Calculated properties

Crystal & Symmetry & Case & Theory & Average volume per atom [A^3/atom] & experiment \\
\hline
Mn3CoB4 & Pm & - & PET-OMat-S (machine-learned potential) & 8.2 & - \\
ZrNi4Zn & F-43m & - & SevenNet-0 (machine-learned potential) & 13.0 & - \\
MgCuO2 & P-6m2 & biaxially strained by -1% in the (0001) plane & PBEsol+U & 10.7 & - \\
Sr2LaMn3O7 & Pmmm & - & PBE+U & 14.5 & - \\
GaInN2 & P4/mmm & - & GGA-PBEsol & 11.4 & - \\
In6AsSb5 & P3m1 & +2% biaxial strain in the (0001) plane & GGA-PBEsol & 34.5 & - \\
In3BN4 & P3m1 & - & r2SCAN+rVV10 & 13.2 & - \\
NbSSe & P-3m1 & - & PBE+D3(BJ) & 19.4 & - \\
HfTa2NbC4 & Cm & -2.25% biaxial strain in the (001) plane & PET-MAD-S 1.6 (machine-learned potential) & 11.1 & - \\
MgZrO3 & Cm & biaxially strained by -1.2% in the (001) plane & GGA-PBE & 12.2 & - \\
GaAlO3 & R3c & uniaxial strain ε = +2.4% along [0001] & MACE-MPA-0 (machine-learned potential) & 9.4 & - \\
Sn & R-3 & - & WC & 30.7 & Sn (I41/amd): volume 27.06 Å³/atom (298 K, diffraction) \\
Zn5STe4 & R3m & - & GGA-PBEsol & 26.2 & - \\
SiO2 & P6322 & - & non-SCC DFTB (tight binding) & 14.7 & SiO2 (P3121): volume 12.62 Å³/atom (diffraction) \\
ScBN2 & P-62m & - & r2SCAN+rVV10 & 10.7 & - \\
TaNbC2 & R-3m & at 3 GPa & PET-OMat-S (machine-learned potential) & 11.2 & - \\
Cu3In2AlO6 & P-3m1 & biaxially strained by -1% in the (10-10) plane & GGA-PBEsol & 12.3 & - \\
Ti4Co5Pt & P4/mmm & biaxially strained by +3% in the (001) plane & GGA-PBE & 13.5 & - \\
GeSi4C5 & Cm & external pressure of 8 GPa & GFN1-xTB (tight binding) & 11.0 & - \\
HfSi5C5Sn & P3m1 & external pressure of 15 GPa & PET-OMat-S (machine-learned potential) & 12.1 & - \\
TaMoS4 & P-6m2 & - & rev-vdW-DF2 & 18.6 & - \\
ZnSiCl6 & R-3 & - & r²SCAN & 20.5 & - \\
CoNi2Si6 & Immm & -2.4% biaxial strain in the (001) plane & GFN1-xTB (tight binding) & 14.2 & - \\
Ta2NbSi6 & C222 & biaxially strained by +0.8% in the (001) plane & PET-OMAD-S (machine-learned potential) & 14.5 & - \\